Calculated properties

With DFT-r2SCAN, we obtain for the (010) surface of Ti2Nb3N5 (space group C2/m) (8.6 Å film) a computed band gap of 0.00 eV.
Calculations on Pd3Au8 (space group No. 12) with DFT-r2SCAN yield a computed band gap of 0.00 eV.
With HSE12s, we obtain for V6Cr5In (space group No. 71) a computed band gap of 0.00 eV.
With DFT-r2SCAN, we obtain for LiZrSe2 (10-10) (space group No. 164) (9.6 Å film) a computed band gap of 0.00 eV.
With DFT-PBEsol, we obtain for the (100) surface of RhAg2F8 (space group C2/m) (9.6 Å film) a computed band gap of 0.00 eV.
With DFT-PBEsol, we obtain for Ti2NbCo (110) (space group No. 123) (8.5 Å film) a computed band gap of 0.00 eV.
With DFT-HSE06, we obtain for Rb3TaSe2Po2 (110) (space group No. 42) (8.5 Å film) a computed band gap of 2.40 eV.
Calculations on Cu2ZnI4 (space group I-42m) with DFT-HSE06 yield a computed band gap of 3.07 eV. In the lab, Cu2ZnI4 (I-42m) shows a band gap of 3.1 eV (film, optical absorption).
With PBEsol+DMFT, we obtain for MnRh3Ga2 (space group P-3m1) a computed band gap of 0.00 eV.
With DFT-HSE06, we obtain for the (001) surface of HfS2 (space group Fd-3m) (5.1 Å film) a computed band gap of 2.42 eV. Experiment gives bulk HfS2 (CdI2-type layered hexagonal, P-3m1) a band gap of 2.01 eV (single crystal, 300 K, optical absorption).
With DFT-r2SCAN, we obtain for the (10-10) surface of Ti2Pt3Cu3 (space group R32) (8.1 Å film) a computed band gap of 0.00 eV.
Calculations on TaMo (001) (space group No. 47) (11.4 Å film) with DFT-HSE06 yield a computed band gap of 0.00 eV.
Calculations on BeCuS2 (space group No. 115) with DFT-HSE06 yield a computed band gap of 0.00 eV.
With DFT-HSE06, we obtain for a (110) film of Sc2RuIr (about 9 Å thick, with Ag for the outermost Ir) a computed band gap of 0.00 eV.
With DFT-PBEsol, we obtain for the (100) surface of Ti2NbZn (space group I4/mmm) (5.9 Å film) a computed band gap of 0.00 eV.
With DFT-HSE06, we obtain for the (001) surface of TaRh2 (space group Cmcm) (7.8 Å film) a computed band gap of 0.00 eV.
Calculations on MoRuGe4 (space group No. 11) with DFT-PBEsol yield a computed band gap of 0.00 eV.
With DFT (LDA), we obtain for a sheet of CaGe2P2 (space group R-3m) (1 layer) a computed band gap of 0.83 eV.
Calculations on Al2BP3 (100) (space group No. 44) (5.4 Å film) with HSE12s yield a computed band gap of 0.85 eV.
Calculations on TaNb2W3 (110) (space group No. 123) (9.1 Å film) with HISS+SOC yield a computed band gap of 0.00 eV.
With DFT-HSE06, we obtain for the (001) surface of NaRhF6 (space group Fm-3m) (8.3 Å film) a computed band gap of 2.00 eV.
With DFT-HSE06, we obtain for the (100) surface of Ni5Ga2Sb (space group I4/mmm) (3.7 Å film) a computed band gap of 0.00 eV.
Calculations on Rb2In2As2O (space group C2/m) with DFT-PBEsol yield a computed band gap of 0.79 eV.
With DFT-HSE06, we obtain for TbNiSb2 (space group P4/nmm) a computed band gap of 0.00 eV.